Simulation summary

crystal; symmetry; case; functional; result; measured
Lu₂Ge₂O₅; P3̄m1, trigonal; -; HSE06@PBE; calculated band gap 1.6 eV; -
LaYAl₂O₆; Imm2, orthorhombic; +0.5% equibiaxial strain in (001); LDA; calculated band gap 4.1 eV; -
VAg₃; Pm3̄m, cubic; +1% [111] uniaxial strain; LDA; net moment 0.8 μB per atom; -
In₆WO₁₂; R3̄, rhombohedral; +1% [11̄00] uniaxial strain; r²SCAN; calculated band gap 2.6 eV; -
In₂S₃; R3̄c, rhombohedral; -; BLYP; volume 25 Å³ per atom; volume = 21.83 Å³/atom (diffraction)
CaCO3; Pnma; +1.6% biaxial strain in the (001) plane; GGA-PBE; calculated band gap 4.8 eV; -
In₂AlGaO₆; R3, rhombohedral; external pressure of 12 GPa; RPBE; calculated smallest direct gap 2.679 eV; -
Na₄MgAg; I422, tetragonal; -; GGA-PBEsol; "density 2.147 g/cm³; mean distance to the nearest neighbour 3.107 Å; lattice constant a 7.896 Å; lattice constant c 5.559 Å; mean distance from the Ag site to its 2 nearest neighbours 2.779 Å"; -
GeTi₃O₈; P312, trigonal; -4.5% strain along [0001], no Poisson relaxation; GFN1-xTB (tight binding); calculated smallest direct gap 3.308 eV; -
Ca2SnTeO6; C2/m; -; HSE06@PBE; calculated band gap 2.2 eV; -
SrZrO3; Imma; -; LDA; energy of formation -3.9 eV per atom; SrZrO3 (Pnma): formation enthalpy = -1767.3 kJ/mol, or -3.6634 eV/atom (298 K)
LaSi₂; I4/mmm, tetragonal; -; vdW-DF-cx; "density of states within about 0.2 eV of the Fermi level 0.473 states/eV per atom; mean Fermi velocity 6.576 10⁵ m/s"; -